Simulation summary

We ran MACE-MPA-0 (machine-learned potential) on NiAs-type CrTe and found that its volume is 23 Å³/atom. Measurements on it find a volume of 21.31 Å³/atom (diffraction).

When Nb₃Ta₃PN₅ [C2] is calculated with PBEsol, the volume is 12 Å³/atom.

We ran PBEsol on Sn₂In₂Au₅Ag₇ [I4̄2m] and found that its volume is 18 Å³/atom.

When Hf₃Ta₃Sb₂ [Pmm2] is calculated with PBE, the volume is 20 Å³/atom.